| Formula | Space group | Theory | Shear modulus [GPa] | Young's modulus [GPa] | observed |
|---|---|---|---|---|---|
| bismuth sulfide | R-3m | r2SCAN+D4 | 20 | 50 | Bi2S3 (Pnma): Young's modulus 41.5 GPa |
| Y10Sn3Te3 | P-62m | r2SCAN+rVV10 | 41 | 101 | - |
| Sr2Pd | Pnma | r2SCAN+rVV10 | 10 | 28 | - |
| BiAl(BO3)2 | R-3 | r²SCAN | 81 | 210 | - |